First-principles data

PBEsol predicts that GaN (-0.75% biaxial strain in the (0001) plane) has a C33 of 399.4 GPa, a C44 of 89.86 GPa, a strain energy per atom of 2.202 meV/atom, a ν_VRH of 0.272, a longitudinal acoustic velocity (polycrystalline average) of 7.446 km s⁻¹ and a transverse sound velocity vt of the polycrystalline aggregate of 4.168 km s⁻¹. When unstrained GaN (P63mc) is measured, the C44 is 105 GPa (single crystal, 300 K), the Poisson's ratio is 0.255 (isotropic average of measured elastic constants), the longitudinal speed of sound is 7.799 km/s (single crystal, average of measured single-crystal elastic constants) and the transverse speed of sound is 4.44 km/s (from the single-crystal elastic constants). When unstrained GaN (wurtzite, P63mc) is measured, the C33 is 398 GPa (single crystal, bulk).